First-principles data

PBE predicts that WSi2 (Fm-3m) (remark: doubtful) has an avg. Fermi velocity vF of 4.576 10⁵ m/s.
PBE gives WReO6 (P4/mmm) (at 2.5 GPa) a density of states within about 0.2 eV of the Fermi energy of 0.166 states/eV per atom.
PBE predicts that Cd3InScO6 (R3m) (remark: doubtful: it includes the strain energy of another functional's geometry) has a formation energy of -1.68 eV/atom.
PET-OMat-S (machine-learned potential) gives TiSi (Cmmm) (remark: without LO-TO splitting) a top zone-centre optical mode of 368 1/cm.
PBE0@PBE predicts that perovskite BaZrS3 (Pnma) (+3% biaxial strain in the (010) plane) has a calculated band-gap energy of 2.70 eV. Experiment gives unstrained BaZrS3 (distorted perovskite, Pnma) a band gap of 1.7 eV (powder, photoluminescence and diffuse reflectance).
PBE+D3(BJ) gives TiPtS4 (P2/m) a lowest zone-center optical phonon frequency (negative if imaginary) of -204.8 1/cm.
PET-OMat-S (machine-learned potential) gives cubic double perovskite Ba2CaOsO6 (at 12 GPa) a V/N of 13.9 Å^3/atom. As measured, Ba2CaOsO6 (Fm-3m) at ambient pressure has a volume of 14.60 Å³/atom (diffraction).
r²SCAN+rVV10 predicts that a two-dimensional crystal of Bi4Se3S3 has an electron affinity χ of 3.64 eV.
MACE-MPA-0 (machine-learned potential) predicts that VZr4Ti3Si8 (Pm) has a lowest zone-center optical phonon frequency (negative if imaginary) of 108.0 1/cm.
LDA (VWN) predicts that AuInCl4 (C2/m) has an average electron effective mass of 0.43 m₀.
PW91 gives Ag (Fm-3m) a density of states within about 0.2 eV of the Fermi energy of 0.270 states/eV per atom and an avg. Fermi velocity vF of 14.26 10⁵ m/s.
PBEsol gives Ba2TiPbO6 (P4/mmm) a density of states within about 0.2 eV of the Fermi energy of 0.040 states/eV per atom.
PBE gives Pb3CdSn2Te6 (Amm2) (-2% biaxial strain in the (100) plane) a total energy per atom referenced to zero strain of 10.69 meV atom⁻¹ and an average in-plane normal stress (+ tensile, − compressive) of -2.504 GPa.
PBE predicts that L11 PtCo (R-3m) (remark: not the ground state) has a formation energy of 0.02 eV/atom. As measured, PtCo (P4/mmm) has a formation enthalpy of -25 kJ/mol (thermochemical compilation).
r2SCAN gives Ru5GeSi4 (R-3m) a formation energy of -0.55 eV/atom.
LDA predicts that MgSb (Pbca) has a ρ of 4.440 g/cm³, a mean NN distance of 2.803 Å, a lattice constant a of 6.216 Å, a length of lattice vector b of 8.396 Å, a c-axis lattice parameter of 8.375 Å and an average nearest-neighbor distance at the 5-coordinate Mg site of 2.923 Å.
GW (G0W0 from PBE) gives PbTiO2S (P4mm) a calculated band-gap energy of 2.38 eV.
rigid-ion Morse (force field) predicts that CoNiTi2O6 (R3) (under +4.5% shear between [1-100] and [11-20]) has a total energy per atom referenced to zero strain of 6.556 meV atom⁻¹ and a tangential stress of 4.445 GPa.
LDA gives NaCrO2 (C2/m) a lattice constant a of 4.939 Å, a length of lattice vector b of 2.942 Å, a c-axis lattice parameter of 5.507 Å, a ρ of 4.674 g/cm³, a mean NN distance of 2.051 Å and a conventional unit-cell parameter β of 108.2 °.
r2SCAN predicts that ZrGeO4 (Pmmn) has a ρ of 5.902 g/cm³, a mean NN distance of 1.938 Å, a lattice constant a of 3.329 Å, a length of lattice vector b of 3.531 Å, a c-axis lattice parameter of 10.91 Å and an average nearest-neighbor distance at the 4-coordinate Ge site of 1.899 Å.
PBE+D3(BJ) gives Ag3CuIn8 (C222) (-2.4% uniaxial strain along [100]) a density of states within about 0.4 eV of the Fermi energy of 0.366 states/eV per atom.
rev-vdW-DF2 predicts that β-Hg has a V/N of 26.7 Å^3/atom. Measurements on Hg (P21/c) find a volume of 45.13 Å³/atom (diffraction).
PBE predicts that Bi4AsO4Br (C2/m) (-1% biaxial strain parallel to (001)) has a largest Bi–ligand distance in the first coordination shell of 2.430 Å and a relative change in the (001) interplanar spacing of 0.688 %.
PBEsol gives vacancy-ordered double perovskite Cs2TeCl6 (Fm-3m) (at 2 GPa) a lattice constant a of 10.03 Å, a ρ of 3.989 g/cm³, a mean NN distance of 2.757 Å, a shortest Cl–neighbor distance in the first coordination shell of 2.532 Å, a largest Cl–ligand distance in the first coordination shell of 2.532 Å and a dilatation ΔV/V of -11.30 %. In experiments on Cs2TeCl6 (Fm-3m) at ambient pressure, the density is 3.5 g/cm³. In experiments on Cs2TeCl6 (J1_1 (K2PtCl6 type), Fm-3m) at ambient pressure, a = 10.45 Å.
PBEsol predicts that MnCoPt2 (Pmmm) (-2.4% [100] uniaxial strain) has a V/N of 13.2 Å^3/atom.
vdW-DF gives a two-dimensional crystal of GeBiSbS4 (uniaxially strained in-plane by +4%, normal to a shortest lattice vector, remaining dimensions unchanged) a total energy per atom referenced to zero strain of 7.711 meV atom⁻¹ and a uniaxial stress (tension positive) of 3.023 N/m.
AM05 predicts that AlCu (R-3m) (+0.5% uniaxial strain along [0001]) has a density of states within about 0.2 eV of the Fermi energy of 0.333 states/eV per atom and an avg. Fermi velocity vF of 9.247 10⁵ m/s.
revTPSS gives NiCuAl2 (P4mm) a density of states within about 0.2 eV of the Fermi energy of 0.313 states/eV per atom and an avg. Fermi velocity vF of 6.599 10⁵ m/s.
MACE-MPA-0 (machine-learned potential) predicts that SnCdO2 (Cm) (Cm ordered phase, 33% dissimilar pairs) has an energy per atom referenced to the Cm-ordered phase with 100% unlike pairs of 70.32 meV atom⁻¹.
rVV10 predicts that B2NAs (C2/m) (-3% biaxial strain parallel to (001)) has a largest N–ligand distance in the first coordination shell of 1.511 Å and a relative change in the (001) interplanar spacing of 0.655 %.
PET-MAD-S 1.6 (machine-learned potential) predicts that In2GaAl2N5 (Cm) has a bulk modulus B0 of 176 GPa.
r²SCAN+rVV10 predicts that Sc6Se2Te7 (C2/m) (remark: doubtful) has an average electron effective mass of 0.53 m₀.